Simulation summary

| crystal | symmetry | case | functional | remark | result | observed |
|---|---|---|---|---|---|---|
| gray antimony (Sb) | - | under uniaxial strain of +1% in the [1-100] direction | DFT (PBEsol) | doubtful | DOS near E$_F$ (about ±0.2 eV) 0.082 states/eV per atom; unscreened plasma energy averaged over polarisation directions 2.592 eV | - |
| cassiterite (tin dioxide) | - | (001) biaxial strain, ε = -0.75% | rigid-ion Morse (force field) | - | cell volume per atom 11.8 Å³ per atom | unstrained SnO2 (P42/mnm): volume 11.91 Å³/atom (diffraction) |
| ZnAgSb | F-43m | - | DFT (PBEsol) | - | DOS near E$_F$ (about ±0.2 eV) 0.305 states/eV per atom; average v$_F$ 10.01 10⁵ m/s | - |
| GeSi7 | I-42m | - | DFT (PBEsol) | - | theoretical energy gap 0.37 eV | - |